First-principles data

AlSi2HS in P3m1
functional: r2SCAN+rVV10
volume: 19.3 Å³/atom

Sc3As2 in No. 166
functional: DFT-HSE06
volume: 22.8 Å³/atom
measured: Sc3As2 (Pnma): volume = 20.49 Å³/atom (diffraction)

TaGaBa2O6 in No. 225
functional: mBEEF
volume: 13.2 Å³/atom

V2Na2MgBaO8 in No. 147
functional: DFT-PBEsol
volume: 13.2 Å³/atom

Sn5Ge2Si3 in No. 160
functional: DFT-r2SCAN
volume: 27.9 Å³/atom

AlZnCuAg in No. 216
functional: DFT-HSE06
volume: 14.7 Å³/atom

InCuGeTe3Se in No. 1
functional: DFT-HSE06
volume: 29.8 Å³/atom

Sc3C2 in No. 167
functional: DFT-PBEsol
volume: 14.9 Å³/atom